formula & symmetry & case & experiment & functional & remark & ionization potential [eV] \\
\hline
ordered Hf$_{0.5}$Ti$_{0.5}$O$_2$(110) & I4$_1$md & 7.1 Å slab & - & HSE06 hybrid DFT & - & 8.69 \\
PbHgSeTe & P6$_3$mc & freestanding sheet, 2 monolayers & - & PBE+D3(BJ) & doubtful & 5.48 \\
AlBN$_2$(11$\bar{2}$0) & P3m1 & 5.7 Å slab & - & PW91 & - & 5.12 \\
MgHfN$_2$(110) & I$\bar{4}$2d & 8.6 Å slab & - & DFT (PBEsol) & - & 4.00 \\
Sc$_4$AlInN$_6$(010) & C2/m & 14.1 Å slab & - & DFT (PBE) & - & 3.41 \\
orthorhombic CaCl2 & Pnnm & (010) surface, 12.8 Å film & - & r2SCAN meta-GGA & - & 8.14 \\
3C-SiC & F-43m & (110) surface, 9.2 Å film, hydrogen-capped & - & PBE0@PBE & - & 6.04 \\
rutile titanium dioxide(100) & P4$_2$/mnm & 9.2 Å slab & TiO2 (P42/mnm): ionisation energy = 7.36 eV (single crystal, (001) face, photoelectron spectroscopy) & DFT (PBE) & - & 7.66 \\
BiSb$_3$Te$_6$ & - & freestanding sheet & - & HSE06 hybrid DFT & doubtful: the run may have ended in a false, metastable or unconverged electronic or spin state & 5.24 \\
BaSnS$_2$ & - & thin film exposing the (010) face, approximately 12 Å thick, with Ca on the outermost Ba sites & - & DFT (PBE) & - & 4.49 \\
ordered Sn$_{0.5}$Ge$_{0.5}$O$_2$(001) & P2$_1$/c & 7.5 Å slab & - & HSE06@PBE & - & 8.74 \\
ordered Cd$_{0.5}$Zn$_{0.5}$S(11$\bar{2}$0) & R3m & 5.9 Å slab & - & HSE06 hybrid DFT & - & 6.57 \\
α-lithium aluminate(11$\bar{2}$0) & R$\bar{3}$m & 9.8 Å slab & - & DFT (PBEsol) & - & 5.81 \\
chalcopyrite ZnSnAs2 & I-42d & (110) surface, 4.1 Å film & - & PW91 & - & 5.03 \\
Nb2AsP & Pc & (010) surface, 19.1 Å film & - & r2SCAN+D3(BJ)-ATM & - & 4.06 \\
In$_2$GaAl$_3$P$_3$As$_3$(010) & Cm & 6.1 Å slab & - & WC & - & 5.16 \\